- Sc$_{3}$Se$_{5}$ (#2): r2SCAN+rVV10 V/N 24 Å³/atom
- MnFeN$_{2}$ (#122): GGA-PBEsol V/N 9 Å³/atom
- CrSn$_{3}$P$_{4}$ (#4): r2SCAN+rVV10 V/N 23 Å³/atom
- BaRhI$_{6}$ (#2), spin-restricted: r²SCAN V/N 46 Å³/atom
- Ca$_{5}$VP$_{4}$ (#12): r²SCAN V/N 24 Å³/atom
- CoSc$_{2}$VN$_{4}$ (#2): r²SCAN V/N 10 Å³/atom
- RuCu$_{3}$Si$_{3}$ (#1): r²SCAN V/N 13 Å³/atom
- Ca5GeP2 (P21/c): r²SCAN V/N 27 Å³/atom
- ScNiGa (#62): r²SCAN V/N 16 Å³/atom
- Zr$_{2}$SnO$_{5}$ (#14): r2SCAN+rVV10 V/N 13 Å³/atom
- LaSc$_{3}$O$_{6}$ (#194): r²SCAN V/N 13 Å³/atom
- MgNiAl$_{5}$ (#123): r²SCAN V/N 16 Å³/atom
- GeO$_{2}$ (#92), spin-restricted: r2SCAN+rVV10 V/N 14 Å³/atom; vs lab value: GeO2 (P42/mnm): volume 9.21 Å³/atom (diffraction)
- Cr2IrSe5 (Pnma): r2SCAN+rVV10 V/N 20 Å³/atom
- Mg2In2S5 (P-3m1): r2SCAN+rVV10 V/N 22 Å³/atom
- La2Fe4SnGe3 (Amm2): GGA-PBEsol V/N 18 Å³/atom
- La$_{3}$NiInS$_{7}$ (#173): r²SCAN V/N 24 Å³/atom; vs lab value: volume 23.34 Å³/atom (173 K, diffraction)
- FeNbO$_{2}$F$_{4}$ (#7): r2SCAN+U+rVV10 V/N 13 Å³/atom
- Ge$_{2}$Sb$_{2}$Te$_{2}$Se$_{3}$ (#164): vdW-DF3-opt2 V/N 27 Å³/atom
- GeWN3 (P63/mmc), no spin: r²SCAN V/N 11 Å³/atom
- Ti$_{2}$CO$_{2}$ (#31): r2SCAN+rVV10 V/N 10 Å³/atom
- Co$_{13}$Ni$_{10}$B$_{6}$ (#225): GGA-PBEsol V/N 9 Å³/atom
- In$_{2}$Ta$_{2}$O$_{5}$ (#6): r²SCAN V/N 17 Å³/atom
- KTl8ScTe6 (I4/m): r2SCAN+rVV10 V/N 32 Å³/atom